NbSbO5 (Cc) | HSE06@PBE | calculated largest gap near E_F 3.702 eV | calculated energy of the lowest unoccupied state relative to the highest occupied state 3.702 eV
3R-MoS2 (R3m), sheet, 4 layers | r²SCAN+rVV10 (remark: doubtful) | valence band maximum below the vacuum level 5.5 eV; vs experimental value: MoS2 (2H monolayer, P63/mmc): ionisation energy = 6.02 eV (monolayer, UPS)
Pt3IrSi4 (Pm), Sb_Si defect (site 4 of 4), sublattice concentration 1/16 | DFT (r2SCAN) | electronic density of states near the Fermi level (within about 0.4 eV) 0.230 states/eV per atom
Ti3Hf(110) (Pmmm), 4.9 Å slab | DFT (PBE) | work function 4.0 eV
InScN2 (P3m1), at a (0001) biaxial strain of +3.6% | DFT (PBE) (remark: doubtful) | c-axis length 5.215 Å
β-Nb2N(10-10), 9.1 Å slab | DFT (PBEsol) | mean nearest-neighbour distance 2.093 Å | z_max − z_min of the slab's atomic positions 7.583 Å | smallest interatomic separation 2.003 Å
Pb2AlNbO6 (P4/mmm), neutral Al vacancy, 40-atom cell | DFT (LDA) | mean outward displacement of first-shell atoms from the defect site 0.132 Å | maximum host-atom displacement 0.283 Å
B4 MgS(10-10), 13.9 Å slab | MACE-MPA-0 (machine-learned potential) | surface energy σ 0.5 J/m^2
SnO2 (P6_422) | DFT (r2SCAN) | electron effective mass m* 0.36 m₀; vs experimental value: SnO2 (rutile, P42/mnm): electron mass = 0.24 m_e
Sn2Ge2SeS3, sheet | rev-vdW-DF2 | mixing energy relative to isostructural SnGeSe2 and SnGeS2 sheets 12.75 meV atom⁻¹
Co2Ni2As3P (Pmm2) | DFT (LDA) | calculated band-gap energy 0.0 eV
Sb3GaSe4Te2, sheet | DFT (PBE) (remark: doubtful) | valence band maximum below the vacuum level 5.1 eV
AlGaN2 (P3m1), Ga_i^× defect, pure-element reservoirs, 36-atom supercell | AM05 (remark: doubtful: it includes the strain energy of another functional's geometry) | E_form 8.5 eV
Sn2Cr (P6_222) | DFT (PBEsol) | E_f 0.3 eV atom⁻¹
ZnBa2TeO6 (I4/mmm), Y_Ba defect, sublattice concentration 1/6 | DFT (PBEsol) | substitution energy -0.7 eV
galena (PbS), (001) surface, 6.0 Å slab | DFT (r2SCAN) | surface energy σ 0.1 J/m^2
MoTaN2 (P3m1) | DFT (r2SCAN) | electronic density of states near the Fermi level (within about 0.4 eV) 0.346 states/eV per atom
AlSc4N5 (Immm) | HSEsol | calculated lowest direct band-gap energy E_dir 1.771 eV
Sc3GaN4 (Pmm2), Si_Ga defect, sublattice concentration 1/4 | DFT (PBE) | lattice parameter a 3.581 Å | cell length b 4.577 Å | c-axis length 6.319 Å | average distance from the impurity site to the 5 nearest atoms 2.007 Å | relative change in volume per atom -0.488 %
TiBeCTe (R3m), Va_Te^× defect, pure-element reservoirs, 28-atom supercell | RPBE (remark: doubtful: it includes the strain energy of another functional's geometry) | E_form -0.4 eV
GaInSe2 (P-3m1), sheet, layer number N = 1 | DFT (LDA) (remark: doubtful: it includes the strain energy of another functional's geometry) | E_f -0.4 eV atom⁻¹
ZnHg2Te2S (Cm) | DFT (LDA) | calculated band-gap energy 0.0 eV
Al2InP2As(11-20) (P3m1), 8.0 Å slab | DFT (PBE) | valence band maximum below the vacuum level 5.4 eV
InSbTe3, sheet | DFT (PBE) | E_f -0.2 eV atom⁻¹